Calculated properties

We ran MS1 on CaPbTe<sub>2</sub> (R-3m) and found that its cell volume per atom is 34.1 Å³/atom.
When NaInTe<sub>2</sub> (P-4m2) is calculated with PBEsol, the cell volume per atom is 37.6 Å³/atom. When NaInTe2 (I4/mcm) is measured, the volume is 31.53 Å³/atom (diffraction).
When Li<sub>2</sub>GaBO<sub>4</sub> (I-4) is calculated with optB86b-vdW, the cell volume per atom is 9.0 Å³/atom.
We ran PET-MAD-S 1.6 (machine-learned potential) on Sc<sub>3</sub>Sb (Pm-3n) and found that its cell volume per atom is 22.5 Å³/atom.
When BeZnSeTe (Pmm2) (uniaxially strained by +1% along [001]) is calculated with PET-OMat-S+D3(BJ) (machine-learned potential), the cell volume per atom is 22.2 Å³/atom.
We ran r2SCAN on Mo3WN4 (P-6m2) (+0.8% uniaxial strain along [11-20]) and found that its cell volume per atom is 10.2 Å³/atom.
We ran BEEF-vdW on Nb<sub>2</sub>AsP (Imm2) and found that its cell volume per atom is 16.9 Å³/atom.
When Na4AuIBrCl (P2/m) (+1.6% uniaxial strain along [001]) is calculated with r2SCAN, the cell volume per atom is 27.3 Å³/atom.
When WNb4CN4 (P-6m2, No. 187) is calculated with HSE06, the cell volume per atom is 10.6 Å³/atom.
When ordered PbS0.25Se0.25Te0.5 (P3m1) is calculated with TM, the cell volume per atom is 38.0 Å³/atom.
When BaAg2SnS2Se2 (C2) (+2% biaxial strain in the (001) plane) is calculated with PBEsol, the cell volume per atom is 26.3 Å³/atom.
When Sn<sub>2</sub>Ge<sub>2</sub>STe<sub>3</sub> (Pm) is calculated with r2SCAN+rVV10, the cell volume per atom is 28.7 Å³/atom.
When A15 Ti<sub>3</sub>Ir is calculated with HSE06, the cell volume per atom is 15.5 Å³/atom. In the lab, it shows a volume of 15.71 Å³/atom (diffraction).
We ran r2SCAN on HfZrGe<sub>2</sub> (Pm) and found that its cell volume per atom is 18.4 Å³/atom.
When NbRhGe (F-43m) (uniaxially strained by +0.5% along [110]) is calculated with PBEsol, the cell volume per atom is 17.2 Å³/atom.
We ran r2SCAN+D3(BJ) on ICl (P21/c) and found that its cell volume per atom is 34.4 Å³/atom. Experiment gives it a volume of 35.72 Å³/atom (diffraction).